Simulation summary

* trigonal BaSi₂ in No. 164: r2SCAN meta-GGA lattice constant a 4.057 Å, lattice constant c 5.369 Å [experimental value: a = 4.061, c = 5.293 Å (polycrystal, powder XRD)]
* La₅GaAl₂ in No. 140, In_Al, 1 in 8: r2SCAN meta-GGA lattice constant a 8.679 Å, lattice constant c 12.82 Å, mean distance from the doped site to its 9 nearest neighbours 3.319 Å, change in volume per atom 0.596 %
* (100)-oriented Ag₂S₃ surface in No. 43, 12.0 Å film: WC ionization potential 5.4 eV
* L1₂-ordered Pt₃Ag, Ti_Ag, 1 in 8: HSE06 hybrid DFT density of states within about 0.4 eV of the Fermi level 0.647 states/eV per atom
* MgLaPd2Al in P4/nmm, (100) surface, 6.4 Å film: HISS (remark: doubtful: it includes the strain energy of another functional's geometry) surface energy 1.1 J/m2
* Y₄SiPSe₂ in No. 10: r2SCAN meta-GGA density of states within about 0.4 eV of the Fermi level 0.238 states/eV per atom, shear modulus (Hill average) 53.75 GPa, Young's modulus (Hill average) 131.3 GPa, Poisson's ratio (Hill average) 0.222, longitudinal speed of sound in a polycrystal 5.526 km/s, transverse speed of sound in a polycrystal 3.305 km/s
* Rb₂ZrBr₆ in No. 87: TASK calculated widest gap near the Fermi level 3.785 eV, calculated gap between filled and empty levels 3.785 eV
* Co₂WSi₂ in No. 69: DFT (PBEsol) elastic Debye temperature 438.2 K
* In₈N₃As₅ in No. 119, Sb_As (site 2 of 2), 1 in 10: r2SCAN meta-GGA lattice constant a 8.113 Å, lattice constant c 11.38 Å, mean distance from the doped site to its 4 nearest neighbours 2.707 Å, change in volume per atom 1.614 %
* SrNi₂Ga₉ in No. 191, In_Ga (2-fold site), 1 in 18: r²SCAN+SOC density of states within about 0.4 eV of the Fermi level 0.325 states/eV per atom
* V5Rh4Pd in P4/mmm: DFT (PBEsol) elastic constant C33 406.9 GPa, elastic constant C44 134.8 GPa, Poisson's ratio (Hill average) 0.305
* (100)-oriented V₄Ru₄Ir₅ surface in No. 87, 14.5 Å film: DFT (PBEsol) calculated band gap 0.0 eV
* PdPtGe in P63mc, Al substituting for Ge, 1 in 12: optPBE-vdW density of states within about 0.4 eV of the Fermi level 0.341 states/eV per atom
* ZnHfN₂ in No. 122, neutral Zn_Hf, 32-atom cell, from the pure elements: r2SCAN meta-GGA formation energy 7.2 eV
* (112̄0)-oriented Co₃PtNi₂ surface in No. 156, 3.8 Å film: HSE06 hybrid DFT magnetic moment 1.4 μB/atom
* (101̄0)-oriented Sc₃Ir₂In₃ surface in No. 189, 12.8 Å film: HISS (remark: doubtful: it includes the strain energy of another functional's geometry) surface energy 1.7 J/m2
* Cd₈S₅SeTe₂ in No. 25: r2SCAN meta-GGA volume 28 Å³/atom
* LaAuZn2In in I-4m2: DFT (PBEsol) volume 21 Å³/atom
* (112̄0)-oriented Hf₂AsP surface in No. 160, 10.9 Å film: mBEEF (remark: doubtful: it includes the strain energy of another functional's geometry) surface energy 1.7 J/m2
* Mg₃Cd₂HgS₆ in No. 8, neutral v_Mg (site 2 of 3), 36-atom cell, from the pure elements: r2SCAN meta-GGA formation energy 6.3 eV
* Mg2HgZn2Se5 in I-4m2, P substituting for Se (next to 4 Mg), 1 in 25: r2SCAN meta-GGA (remark: doubtful) net spin moment of the cell 0.491 μB, largest spin moment on one atom 0.170 μB
* Mg4Pd2Ag3 in P-3m1, (10-10) surface, 15.6 Å film: MS1 work function 4.0 eV
* Pt₅Cu₂Ga in No. 55: r2SCAN meta-GGA lattice constant a 5.396 Å, lattice constant b 10.71 Å, lattice constant c 3.937 Å
* B2 RuAl in Pm-3m: rev-vdW-DF2 density of states within about 0.4 eV of the Fermi level 0.767 states/eV per atom
* (112̄0)-oriented BeZn₂SeTe₂ surface in No. 156, 8.2 Å film: DFT (PBEsol) surface energy 0.4 J/m2
* GaAl₃As₂P₂ in No. 6: PET-OMAD-S+D3(BJ) (machine-learned potential) bulk modulus 79 GPa
* InGaTe₃ in No. 14: rMS-RPBEl calculated band gap 0.9 eV
* Ca3Pd2Au, (110) film, about 7 Å thick: DFT (PBEsol) density of states within about 0.2 eV of the Fermi level 0.315 states/eV per atom
* (101̄0)-oriented Sc₃RuCo₂Sn₃ surface in No. 189, 6.4 Å film: BEEF-vdW work function 4.0 eV
* BaMnRhP₂ in No. 119, neutral v_P, 25-atom cell: DFT (PBEsol) density of states within about 0.4 eV of the Fermi level 0.610 states/eV per atom, spin polarisation near the Fermi level -23.81 %, net spin moment of the cell 5.256 μB, largest spin moment on one atom 2.680 μB
* AlB2-type ZrB2 in P6/mmm, Co substituting for Zr, 1 in 8: HSE06 hybrid DFT density of states within about 0.4 eV of the Fermi level 0.129 states/eV per atom, spin polarisation near the Fermi level -16.95 %, net spin moment of the cell 2.964 μB, largest spin moment on one atom 2.357 μB
* PtNi2Ag3O6 in C2/m: DFT (PBEsol) (remark: without LO-TO splitting) highest zone-center phonon 596 cm-1